HgZn2Se3 [Cc] was studied in r2SCAN, where its formation energy per atom equals -0.64 eV per atom.
Within r2SCAN+rVV10, wurtzite-derived TiZnN₂ is found to have a modulus of elasticity in shear of 60 GPa and a Young modulus of 161 GPa.
Be6SiO8 [I-42m] was studied in HSE06, where its calculated electronic band gap equals 8.51 eV.
Within r2SCAN, the (100) facet of cubic Li₂TlAl intermetallic [F4̄3m, #216] is found to have a surface energy per unit area of 0.68 J/m^2.
Within r2SCAN, triclinic HfPbGeO₅ [P1̄, #2] is found to have a crystallographic density Dx of 7.97 g/cc, an energy relative to the most stable decomposition products of 10 meV/atom and an atomization energy per atom of 5.85 eV per atom.
Within r2SCAN, SrFe4O7 [P-31c] is found to have a volume per atom of 12.7 Å³ per atom.
pyrite-type GeO₂ was studied in r2SCAN, where its B0 equals 281 GPa. Experimentally, GeO2 (rutile structure, P42/mnm) has a bulk modulus of 257.6 GPa (298 K, adiabatic).
Within r2SCAN, monoclinic BeGa₄S₇ (beryllium gallium sulfide) [C2, #5] is found to have a formation energy per atom of -0.89 eV per atom.
cubic Sc₄CO₃ [Pm3̄m, #221] was studied in r2SCAN, from the optical spectrum, where its intraband plasma frequency equals 5.03 eV.
ThZr6Ni7In3PbBi3 [R3] (temperature: 300) was studied in Boltzmann equation in PET-MAD, on a structure that the potential relaxed and DFT didn't, where its four-phonon scattering fraction for heat-carrying phonons at 300 K (BTE, MLIP) equals 2.9 %, its phonon MFP at 50% of cumulative κL at 300 K from the Boltzmann transport equation with an MLIP equals 76.1 nm, its MLIP lattice thermal conductivity in the a direction at 300 K from the phonon BTE equals 4.52 W/m·K, its MLIP-based phonon thermal conductivity in the b direction at 300 K from Boltzmann transport theory equals 4.52 W/m·K and its lattice thermal conductivity along [001] at 300 K obtained by solving the BTE with MLIP force constants equals 4.76 W/m·K.
Within r2SCAN, trigonal Sc₂TiC₃ (scandium titanium carbide) [P3̄m1, #164] (spin-orbit: if heavy) is found to have an Allen–Dynes logarithmic average frequency of 42.6 meV, a London magnetic penetration depth of the defect-free crystal (r2SCAN plus any SOC correction) of 43 nm, an intrinsic coherence length ξ0 (r²SCAN, SOC-corrected where applicable) of 132 nm, a superconducting gap variation across the Fermi surface (r2SCAN, SOC-corrected where applicable) of 73 % and a product λ⟨ω²⟩ of EPC constant and mean square phonon frequency in r2SCAN, with any SOC correction of 1181 meV².
Within HSE06+D3, KZnGaAs2 [Pnma] is found to have a calculated smallest direct band-gap energy Eg,dir of 0.83 eV, a crystallographic density Dx of 4.91 g/cc and an energy relative to the most stable decomposition products of 9 meV/atom.
PbHfV2O8 [P-1] (temperature: 300) was studied in Boltzmann equation in PET-MAD, on a structure that the potential relaxed and DFT didn't, where its κC/(κP + κC) at 300 K (phonon BTE, ML potential) equals 34.43 %, its four-phonon scattering fraction for heat-carrying phonons at 300 K (BTE, MLIP) equals 4.7 %, its phonon MFP at 50% of cumulative κL at 300 K from the Boltzmann transport equation with an MLIP equals 3.0 nm, its MLIP lattice thermal conductivity in the a direction at 300 K from the phonon BTE equals 1.80 W/m·K, its MLIP-based phonon thermal conductivity in the b direction at 300 K from Boltzmann transport theory equals 1.55 W/m·K and its lattice thermal conductivity along [001] at 300 K obtained by solving the BTE with MLIP force constants equals 1.50 W/m·K.
Within HSE06+D3, monoclinic As₂Te₃ [C2/m, #12] is found to have a magnetization M of 0.00 μ_B/atom.
Within r2SCAN, hexagonal Zr₂Mo₃Al intermetallic [P6₃/mmc, #194] (spin-orbit: if heavy) is found to have an electrical resistivity due to phonon scattering at 300 K in the direction of highest conductivity (r²SCAN plus any spin-orbit coupling correction) of 26.11 uOhm cm, a resistivity anisotropy ρ_max/ρ_min (r2SCAN, with any spin-orbit correction) of 1.69, a r2SCAN Ziman electron-phonon resistivity at 77 K, SOC-corrected where applicable of 4.34 uOhm cm, a d ln ρe-ph/dT at T = 300 K (r2SCAN, SOC-corrected where applicable) of 0.366 % per K, an electron Drude lifetime τD at T = 300 K from r2SCAN, with spin–orbit correction if any of 7.6 fs and an unscreened free-carrier plasma energy (r2SCAN meta-GGA, any SOC correction included) of 4.61 eV.
Within r2SCAN+rVV10, monoclinic ordered In₂Te₃.₅Se₁.₅ [P2/m, #10] is found to have a crystallographic density Dx of 5.77 g/cc, an energy relative to the most stable decomposition products of 11 meV/atom and an atomization energy per atom of 2.97 eV per atom.
triclinic Ir₄Ge₃As₂Se₃ [P1, #1] (temperature: 300) was studied in self-consistent phonons (a learned potential corrected by r2SCAN+rVV10, on DFT's structure as the potential relaxed it when warm), where its static ω_min in the supercell (SCPH, r2SCAN-corrected ML potential, T = 300 K) equals 57 cm⁻¹, its static ω of the softest cell-doubling phonon (T = 300 K, SCPH, r²SCAN-corrected ML potential) equals 60 cm⁻¹, its static-limit frequency of the softest q = 0 optical phonon at 300 K from SCPH with a machine-learned force field corrected to r²SCAN equals 95 cm⁻¹, its SCPH static frequency of the lowest Γ-point optical mode (if polar) at 300 K with an r2SCAN-corrected MLIP equals 95 cm⁻¹, its anharmonicity score σ^A at 300 K from SCPH using an r2SCAN+rVV10-corrected MLIP equals 0.14 and its V(300 K) from SCPH with an ML potential corrected to r²SCAN equals 17.93 Å³ per atom.
Within G0W0 from r2SCAN (with r2SCAN's spin-orbit coupling added), monoclinic NaSbS₂ [C2/c, #15] is found to have a calculated direct bandgap Eg,dir (G0W0 with SOC) of 1.90 eV and a calculated difference between the direct and fundamental band gaps (G0W0+SOC) of 0.00 eV.
Within r2SCAN+rVV10, a (001)-oriented monoclinic Pd₂K₄PoSe₂S surface [Cm, #8] is found to have a surface energy per unit area of 0.32 J/m^2.
Within r2SCAN, RbK3Hg4Sb4Te10Se2 [P1] is found to have a formation energy per atom of -0.51 eV per atom.
cubic AlN (aluminum nitride) [F4̄3m, #216] (temperature: 300, grain: 20) was studied in r2SCAN, where its highest principal lattice thermal conductivity (LTC) at 300 K from an r2SCAN phonon BTE calculation equals 312.79 W/m·K, its isotopically pure average lattice thermal conductivity at 300 K (r2SCAN, BTE) equals 313.12 W/m·K, its proportion of heat-carrying phonon scattering due to four-phonon interactions in an r2SCAN BTE calculation at 300 K equals 2.0 %, its thermal-conductivity-weighted median phonon mean free path at 300 K from r2SCAN BTE calculations equals 170.0 nm, its lattice thermal conductivity along the a axis at 300 K from the Boltzmann transport equation with r2SCAN equals 312.79 W/m·K and its κL along b at 300 K (r2SCAN, phonon BTE) equals 312.79 W/m·K. Experimentally, AlN (P63mc) has a thermal conductivity of 170 W/(m K) (manufacturer's data).
hexagonal TaO₂Br [P6/mmm, #191] was studied in a fit to the RPA's screening (on r2SCAN's bands), where its range-separation parameter of the model dielectric function equals 1.07 Å⁻¹.
Within HSE06, MnAl4As4Se [R3m] is found to have a volume per atom of 23.4 Å³ per atom.
cubic MgO (magnesium oxide) [Fm3̄m, #225] (temperature: 300) was studied in Boltzmann equation in PET-MAD, on a structure that the potential relaxed and DFT didn't, where its κC/(κP + κC) at 300 K (phonon BTE, ML potential) equals 0.46 %, its four-phonon scattering fraction for heat-carrying phonons at 300 K (BTE, MLIP) equals 10.2 %, its phonon MFP at 50% of cumulative κL at 300 K from the Boltzmann transport equation with an MLIP equals 34.3 nm, its MLIP lattice thermal conductivity in the a direction at 300 K from the phonon BTE equals 53.96 W/m·K, its MLIP-based phonon thermal conductivity in the b direction at 300 K from Boltzmann transport theory equals 53.96 W/m·K and its lattice thermal conductivity along [001] at 300 K obtained by solving the BTE with MLIP force constants equals 53.96 W/m·K. Measurements on it find a thermal conductivity of 38 W/(m K) (ceramic, 298 K) and a thermal conductivity of 60 W/(m K) (295 K).
Within r2SCAN+U with independent particles and r2SCAN+U's gap, CaMoO3 [Pnma] is found to have a polarization-dependent absorption edge shift of 0.13 eV, an ε∞ (IPA) of 6.12, an abs. coeff. (589 nm) of 20.31 per μm and a maximum theoretical power conversion efficiency (PCE) of a solar absorber layer 30 nm thick of 7.7 %.
Within r2SCAN, of the electrons alone, at long wavelengths, orthorhombic Sc₃O₄F [Cmcm, #63] is found to have a birefringence of 0.124 and a real part of the refractive index of 1.884.
Within r2SCAN, Er2BiThO4 [P4/mmm] (remark: 4f moments left out) is found to have a magnetization M of 0.00 μ_B/atom.
Cu2HgGeSeS3 [Cm] was studied in r2SCAN, where its magnetization M equals 0.00 μ_B/atom.
W2Re2FeB4 [C2/m] was studied in a learned potential, on a structure that the potential relaxed and DFT didn't, where its volume after relaxation with a machine-learning interatomic potential instead of DFT equals 10.04 Å³ per atom, its MLFF formation energy E_form of the MLFF-optimised structure without DFT re-optimisation equals -0.254 eV per atom and its machine-learned force field energy above the hull of competing phases (MLFF-optimised geometry, not optimised by DFT) equals 82 meV/atom.
Within r2SCAN+U, orthorhombic VSbO₃ [Pnma, #62] is found to have a calculated electronic band gap of 0.50 eV.
Within r2SCAN, the (011̄2) facet of rhombohedral Pd₃RuO₈ (palladium ruthenium oxide) [R3̄m, #166] is found to have a surface energy per unit area of 0.89 J/m^2.
orthorhombic La₂BiO₂ (lanthanum bismuth oxide) [Cmce, #64] (temperature: 300, bands: hse06, doping: 20) was studied in r2SCAN's bands fitted to HSE06's (with spin-orbit coupling), where its band gap (+) or band overlap (−) of the band structure used, in HSE06 with SOC equals 0.31 eV.